Crystal	Space group	Case	Method	Atomic volume [Å³ per atom]	experimental value
Mg$_4$HgSeTe$_4$	Imm2, No. 44	-	hybrid DFT (HSE06)	32.6	-
MnP-type PtSi	-	-	hybrid DFT (HSE06)	14.9	volume = 14.79 Å³/atom (diffraction)
Sn$_2$SiC$_3$	Imm2, No. 44	-	DFT (LDA)	13.5	-
PtRh3	Pm-3m	-	DFT (LDA)	13.6	-
BeSiSb2	I-42d	-	PET-OMAD-S (machine-learned potential)	24.1	-
ScTiB4	P6/mmm	2 + 2 superlattice	r2SCAN+D3(BJ)-ATM	9.2	-
AgZn$_2$Al$_3$	P2/m, No. 10	-	DFT (r2SCAN)	15.8	-
Cs$_2$PbCl$_2$At$_2$	I4/mmm, No. 139	at 1.5 GPa	DFT-PBEsol	40.2	-
YSbO3	R3m	at 1.5 GPa	MACE-MPA-0 (machine-learned potential)	18.0	-
PbGe	P3m1, No. 156	-	DFT-PBEsol	31.5	-
half-Heusler TiPtGe	F-43m	+1.5% biaxial strain in the (110) plane	MACE-MPA-0 (machine-learned potential)	18.2	-
VPd	Pmma, No. 51	-	hybrid DFT (HSE06)	13.8	-
Li$_2$PbSe$_3$	Imm2, No. 44	-	DFT (LDA)	24.8	-
BaMgAsBr	P4/nmm	-	DFT-PBEsol	28.3	-
D022 VAl3	I4/mmm	-1.6% uniaxial strain along [100]	DFT-PBEsol	14.3	-
D022 TaPd3	I4/mmm	-1.5% biaxial strain in the (001) plane	WC	14.8	unstrained TaPd3 (I4/mmm): volume = 15.01 Å³/atom (diffraction)
Ga$_5$AlN$_6$	C222, No. 21	-	hybrid DFT (HSE06)	11.2	-
In2Ga3N5	I-4m2	at 2 GPa	PET-OMat-S (machine-learned potential)	13.2	-
KBa$_2$BiO	P4/mmm, No. 123	-	BLYP+D3	32.6	-
YLuCu$_2$Te$_4$	P2/m, No. 10	-	hybrid DFT (HSE06)	28.2	-
In$_7$As$_2$Sb$_5$	R3m, No. 160	-0.75% uniaxial strain along [11-20]	hybrid DFT (HSE06)	33.0	-
NaAgCdGeSe4	I-4	-	PET-MAD-S 1.6 (machine-learned potential)	27.3	-
Cs$_4$ZnSb$_2$	R-3m, No. 166	-	PET-OMAD-S (machine-learned potential)	50.4	-
In$_4$AsPBi$_2$	I-4, No. 82	-	DFT (r2SCAN)	32.3	-
Cu$_2$STe	R3m, No. 160	-	PET-OMAD-S (machine-learned potential)	20.1	-
ZrTiNi$_6$	Cmmm, No. 65	-	DFT-PBEsol	12.0	-
Ce1 Cl6 Cs1 Li2	R-3, rhombohedral	-	MACE-MPA-0 (machine-learned potential)	34.3	-
Ba$_2$Cu	P-3m1, No. 164	-	DFT (r2SCAN)	48.9	-
Ba$_2$AuAs	R3m, No. 160	-	DFT-PBEsol	36.1	-
RuO2	Pa-3	-	DFT (LDA)	9.1	RuO2 (P42/mnm): volume = 10.46 Å³/atom (diffraction)
NbGa	Cmcm	-	vdW-DF3-opt2	16.4	-
Al2 S1 Se1 Te1	Cc, monoclinic	-	MACE-MPA-0 (machine-learned potential)	27.4	-